Within PBE+D3(BJ), fluorite-type strontium dichloride is found to have a calculated largest gap near EF of 5.309 eV and a calculated energy separation between the highest filled and lowest empty states of 5.309 eV. Experimentally, SrCl2 (Fm-3m) has a band gap of 7.5 eV.
Te incorporated on the Br sublattice in PbFCl-type SrFBr (1 out of 8) was studied in PBE, where its calculated largest gap near EF equals 3.681 eV and its calculated energy separation between the highest filled and lowest empty states equals 0.000 eV.
ScInAl2O6 (R3) was studied in HSE06, where its calculated largest gap near EF equals 5.224 eV and its calculated energy separation between the highest filled and lowest empty states equals 5.224 eV.
Neutral interstitial F in VO2 (vanadium(IV) oxide) (Pnma) (calculated in a cell of 24 atoms) was studied in MS2, where its calculated largest gap near EF equals 1.037 eV and its calculated energy separation between the highest filled and lowest empty states equals 0.125 eV. Measurements on undoped VO2 (monoclinic M1, P21/c) find a band gap of 0.6 eV.
Within LDA, HfSiC2 (P1) is found to have a calculated largest gap near EF of 0.612 eV and a calculated energy separation between the highest filled and lowest empty states of 0.612 eV.
Sn substituting for Ga in Sc2InGaO6 (R3) (1 in 4) was studied in LDA, where its calculated largest gap near EF equals 2.874 eV and its calculated energy separation between the highest filled and lowest empty states equals 0.000 eV.
Within vdW-DF, zinc-blende ScN (F-43m) is found to have a calculated largest gap near EF of 2.511 eV and a calculated energy separation between the highest filled and lowest empty states of 2.511 eV. In the lab, ScN (Fm-3m) shows a band gap of 0.9 eV.
Ti incorporated on the Zr sublattice (site 2 of 2) in Zr3HfO8 (Amm2) (1 out of 6) was studied in rVV10, where its calculated largest gap near EF equals 3.495 eV and its calculated energy separation between the highest filled and lowest empty states equals 3.495 eV.
Within PBE, a neutral Pb-site vacancy (next to 6 Te) in MgPb2SeTe2 (P3m1) (calculated in a cell of 24 atoms) is found to have a calculated largest gap near EF of 0.705 eV and a calculated energy separation between the highest filled and lowest empty states of 0.000 eV.
Within HSEsol, Li3As (trilithium arsenide) (Fm-3m) is found to have a calculated largest gap near EF of 1.789 eV and a calculated energy separation between the highest filled and lowest empty states of 1.789 eV.
N incorporated on the O sublattice (site 1 of 2) in BaZrO3 (barium zirconium oxide) (I4/mcm) (1 out of 18) was studied in PBE (remark: doubtful), where its calculated largest gap near EF equals 2.012 eV. Experimentally, undoped BaZrO3 (perovskite, Pm-3m) has a band gap of 5.0 eV (powder, optical spectroscopy).
Within PBEsol, the neutral O self-interstitial in baddeleyite (zirconium(IV) oxide) (calculated in a cell of 24 atoms) is found to have a calculated largest gap near EF of 3.513 eV and a calculated energy separation between the highest filled and lowest empty states of 3.513 eV. When undoped ZrO2 (P21/c) is measured, the band gap is 5.5 eV.